Simulation summary

HISS run on NiWO4 (space group P2/c) (remark: not the ground state; without LO-TO splitting) finished: highest optical phonon frequency at Γ = 952 cm⁻¹ [experiment: highest zone-centre phonon = 887 cm⁻¹ (powder, Raman scattering)]